Computed values

## ordered Sn0.4Ge0.6Se0.2Te0.8 [R3m], (11-20)-plane biaxial strain: -0.8%
rev-vdW-DF2 results
cell volume per atom: 29.4 A^3/atom

## AlN [P42/mnm], at 12 GPa
r²SCAN results
orientation-averaged phonon thermal conductivity at 300 K: 285.7 W m⁻¹ K⁻¹
lattice thermal conductivity perpendicular to the c axis at 300 K: 246.6 W m⁻¹ K⁻¹
lattice contribution to the c-axis thermal conductivity at 300 K: 363.9 W m⁻¹ K⁻¹
isotopically pure lattice thermal conductivity κ_pure at 300 K, averaged over x, y and z: 286.1 W m⁻¹ K⁻¹
measured: AlN (P63mc) at ambient pressure: thermal conductivity = 285 W/(m K) (300 K), thermal conductivity = 260 W/(m K) (substrate ceramic), thermal conductivity = 170 W/(m K) (packaging ceramic)

## ordered Mg0.5Cd0.25Zn0.25O [R3m]
LDA results
remark: doubtful: it includes the strain energy of another functional's geometry
formation energy from the elements: -2.25 eV atom⁻¹

## TiRhAl2 [P4/mmm]
PBEsol results
density of states within about 0.2 eV of the Fermi energy: 0.677 states/eV per atom
mean magnitude of the group velocity on the Fermi surface: 3.349 10⁵ m/s
arithmetic mean of the Voigt and Reuss shear moduli: 81.43 GPa
Young's modulus (Voigt–Reuss–Hill average): 206.9 GPa
C11: 260.1 GPa
C12: 82.23 GPa

## montroydite (mercury monoxide), strained +1.12% in shear between [100] and [001]
vdW-DF-cx results
remark: doubtful: it relaxed to a cell whose proportions differ from the given one's by over 8%; without LO-TO splitting
highest optical phonon frequency at Γ: 460 cm^-1

## Al3B2As5 [Imm2], -3% biaxial strain in the (100) plane
r²SCAN results
energy relative to the unstrained structure: 25.32 meV atom⁻¹
average of the two in-plane principal stresses (tension taken as positive): -7.343 GPa

## ordered Cs0.5K0.5InPb [P4mm]
r²SCAN results
formation energy from the elements: -0.32 eV atom⁻¹

## W2NiAl3 [R-3m], ε_[0001] = -3%, uniaxial
HSE06 results
cell volume per atom: 13.3 A^3/atom

## ordered Mg0.25Hg0.75S [P3m1], strained +6.75% in shear between [1-100] and [0001]
HSE06 results
minimum optical phonon frequency ω_min at the Γ point (imaginary modes negative): 24.07 cm^-1

## LiSc2NbO6 [R3], (0001)-plane biaxial strain: +3%
LDA results
cell volume per atom: 11.5 A^3/atom

## ZnBe4Se2Te3 [I-4m2]
PBEsol results
C13: 45.64 GPa
C33: 101.9 GPa
C44: 47.87 GPa
Voigt-Reuss-Hill Poisson ratio ν_VRH: 0.247
vL (polycrystal): 4.785 km s⁻¹
shear sound speed (polycrystalline): 2.773 km s⁻¹

## AlGeO3 [P-31m]
MACE-MPA-0 (machine-learned potential) results
remark: without LO-TO splitting
highest optical phonon frequency at Γ: 713 cm^-1

## LaSF [P63/mmc]
rMGGAC results
theoretical Eg^dir: 2.608 eV
measured: LaSF (P4/nmm): optical gap = 2.8 eV (at an unstated temperature)

## ScNi4Pb [Cmmm]
LDA results
cell volume per atom: 14.2 A^3/atom

## RbSrAs [P4/nmm]
PET-OMat-S (machine-learned potential) results
C44: 3.49 GPa
Voigt-Reuss-Hill Poisson ratio ν_VRH: 0.309
vL (polycrystal): 2.820 km s⁻¹
shear sound speed (polycrystalline): 1.482 km s⁻¹
ΘD (elastic): 143.6 K

## AsTe2 [C2/m]
r²SCAN results
cell volume per atom: 29.5 A^3/atom

## Y2LiSi2 [P4/mbm], with the lattice vectors of Y2IrSi2
r²SCAN results
300 K lattice-scattering resistivity in the basal plane: 26.46 μΩ-cm
300 K lattice-scattering resistivity along c: 48.42 μΩ-cm
λep: 0.330
electronic mean free path at T = 300 K: 6.435 nm

## In3BP3As [Amm2]
r²SCAN results
formation energy from the elements: -0.13 eV atom⁻¹

## lanthanum pyrosilicate (La2Si2O7) [C2/m]
PBEsol results
me*: 0.64 m₀

## gamma-tungstia
LDA results
remark: doubtful: the cell's symmetry or starting geometry may have kept it from a lower structure
theoretical band gap Eg: 1.55 eV
measured: band gap = 2.7 eV (n-type)

## ZnGa3Si4 [Imm2], with the lattice vectors of ZnGa3Al4
r²SCAN results
density of states within about 0.2 eV of the Fermi energy: 0.363 states/eV per atom

## TaRuN [P4/nmm]
r²SCAN results
crystallographic density Dx: 13.72 g/cm^3
nearest-neighbor distance averaged over all atoms: 2.135 Å
cell parameter a: 3.006 Å
lattice constant c: 7.931 Å
mean radius of the first coordination shell around the ruthenium site: 2.121 Å

## AlBN2 [Pmn2_1], (001)-plane biaxial strain: -0.5%
PBEsol results
energy relative to the unstrained structure: 0.808 meV atom⁻¹
average of the two in-plane principal stresses (tension taken as positive): -3.048 GPa

## vanadium(IV) telluride (VTe2) [P-6m2]
HSE06 results
highest spin magnetic moment among all atomic sites: 1.497 μ_B

## FeNbF6 [Fm-3m], (001)-plane biaxial strain: -1%
PBEsol results
minimum optical phonon frequency ω_min at the Γ point (imaginary modes negative): -41.36 cm^-1

## ordered Zn0.6Hg0.4Te [R3m]
r²SCAN+SOC results
remark: doubtful: it includes the strain energy of another functional's geometry
formation energy from the elements: -0.41 eV atom⁻¹

## Ca3In2Al [Cmmm]
PBEsol results
cell volume per atom: 26.5 A^3/atom

## LaIrAl6 [P4/mmm]
HSE06 results
remark: doubtful: it includes the strain energy of another functional's geometry
formation energy from the elements: -0.64 eV atom⁻¹

## LaBrI2 [Cmcm], (010)-plane biaxial strain: +1.5%
r²SCAN+D3(BJ) results
theoretical band gap Eg: 2.74 eV

## Ti5Pb [Cmmm]
MACE-MPA-0 (machine-learned potential) results
formation energy from the elements: -0.04 eV atom⁻¹

## Be2CdS2Se [Cmc2_1]
B3PW91 results
theoretical band gap Eg: 3.95 eV

## Na2ScInBr6 [R3]
optPBE-vdW results
formation energy from the elements: -1.74 eV atom⁻¹